Ba6Ru3O12Cl2 (P-3m1): calculated and measured properties

### Volume
| source | value | notes |
|---|---|---|
| r²SCAN | 19.26 Å³/atom | calculated |
| measured | 18.99 Å³/atom | diffraction |